According to MACE-MPA-0 (machine-learned potential), GaAl2As3 (P3m1, No. 156) has a cell volume per atom of 23.5 Å3/atom.

At the GFN1-xTB (tight binding) level, ZrS2 (P4_2/nmc, No. 137) shows a cell volume per atom of 21.0 Å3/atom.

According to GFN1-xTB (tight binding), CoNiSi4 (R-3m, No. 166) (-1.6% equibiaxial strain in (0001)) has a cell volume per atom of 14.0 Å3/atom.

At the PBE level, SnSi5C6 (P3m1, No. 156) (+1% [0001] uniaxial strain) shows a cell volume per atom of 11.5 Å3/atom.

According to r2SCAN, Lu3ZrTe4 (Pm-3m, No. 221) has a cell volume per atom of 26.8 Å3/atom.

According to PBEsol, low cristobalite (SiO2) has a cell volume per atom of 15.0 Å3/atom. In experiments on SiO2 (P41212), the volume is 14.36 Å³/atom (301 K, diffraction).

According to PBEsol, ordered LiGaSe1.5S0.5 (Cm, No. 8) has a cell volume per atom of 22.0 Å3/atom.

At the PBEsol level, Sr2CaMoO6 (Fm-3m, No. 225) (at 4.5 GPa) shows a cell volume per atom of 13.4 Å3/atom. In experiments on Sr2CaMoO6 (P21/c) at ambient pressure, the volume is 13.79 Å³/atom (diffraction).

According to PBEsol, LiLaIn6 (P4/mmm) (+3% uniaxial strain along [110]) (remark: doubtful: the k-mesh, or the interpolation on it, may be too coarse) has a cell volume per atom of 24.4 Å3/atom.

According to PBEsol, ordered ZnS0.5Te0.5 (P3m1, No. 156) has a cell volume per atom of 23.4 Å3/atom.

At the MACE-MPA-0+D3(BJ) (machine-learned potential) level, cubic Ag2O shows a cell volume per atom of 18.1 Å3/atom. Experiment gives it a volume of 17.98 Å³/atom (diffraction).

According to SevenNet-l3i5 (machine-learned potential), Al2CS (R-3m) (-1% uniaxial strain along [1-100]) has a cell volume per atom of 12.5 Å3/atom.

According to PBE, FePtNi (I4mm) has a cell volume per atom of 13.0 Å3/atom.

According to PET-OMat-S (machine-learned potential), CoPt2Ni (P3m1, No. 156) (-3% equibiaxial strain in (0001)) has a cell volume per atom of 13.1 Å3/atom.

According to PBEsol, ordered Hf0.5Ti0.5VO4 (Pm, No. 6) (+1.6% equibiaxial strain in (010)) has a cell volume per atom of 17.3 Å3/atom.

At the PBEsol level, HfWTi2O8 (Cmmm, No. 65) (-1% [100] uniaxial strain) (remark: doubtful) shows a cell volume per atom of 11.0 Å3/atom.

According to LDA, CuO (P42/mmc) has a cell volume per atom of 10.3 Å3/atom. As measured, CuO (C2/c) has a volume of 10.13 Å³/atom (diffraction).

At the PET-OMAD-S (machine-learned potential) level, WTiO4 (Cmmm, No. 65) (+0.75% equibiaxial strain in (001)) shows a cell volume per atom of 10.8 Å3/atom.

At the AM05 level, AlCu (P-6m2, No. 187) (+1% [1-100] uniaxial strain) shows a cell volume per atom of 13.3 Å3/atom. In the lab, unstrained AlCu (C2/m) shows a volume of 14.03 Å³/atom (diffraction).

According to PET-MAD-S 1.6+D3(BJ) (machine-learned potential), ordered Zr0.5Ti0.5O2 (Cmmm, No. 65) (+1.5% [001] uniaxial strain) has a cell volume per atom of 11.6 Å3/atom.

According to MACE-MPA-0 (machine-learned potential), VW (Cmmm) (+2% biaxial strain in the (001) plane) has a cell volume per atom of 15.2 Å3/atom.

According to PBE, GaBNP (P3m1, No. 156) (at 15 GPa) has a cell volume per atom of 11.1 Å3/atom.

According to GFN1-xTB (tight binding), ordered W0.75Mo0.25Se2 (P-6m2, No. 187) has a cell volume per atom of 19.0 Å3/atom.

At the PET-OMAD-S (machine-learned potential) level, WGe2 (I4/mmm) shows a cell volume per atom of 14.9 Å3/atom.

At the PBE level, HfTi5N6 (P-31m) shows a cell volume per atom of 10.3 Å3/atom.

According to AM05, antiperovskite Mn3ZnC (Pm-3m, No. 221) (FM) has a cell volume per atom of 11.1 Å3/atom.

According to MACE-MPA-0 (machine-learned potential), B-phase VO2 (-1% [100] uniaxial strain) has a cell volume per atom of 12.0 Å3/atom. Experimentally, unstrained VO2 (C2/m) has a volume of 11.42 Å³/atom (diffraction).

According to SevenNet-0 (machine-learned potential), CoNi3Cu8 (Pm-3m, No. 221) has a cell volume per atom of 14.2 Å3/atom.

At the r2SCAN level, delta-MoN (P6_3mc, No. 186) (-1% [1-100] uniaxial strain) shows a cell volume per atom of 10.0 Å3/atom. As measured, unstrained MoN (P63mc) has a volume of 10.01 Å³/atom (diffraction).

According to PBEsol, Zr2NbRu3Si3 (Amm2) has a cell volume per atom of 15.2 Å3/atom.

At the PBEsol level, ordered In0.75Al0.25P0.5Sb0.5 (R3m, No. 160) (+0.5% [11-20] uniaxial strain) shows a cell volume per atom of 28.5 Å3/atom.

At the PBEsol level, BaPd2PSb (P4mm, No. 99) shows a cell volume per atom of 22.6 Å3/atom.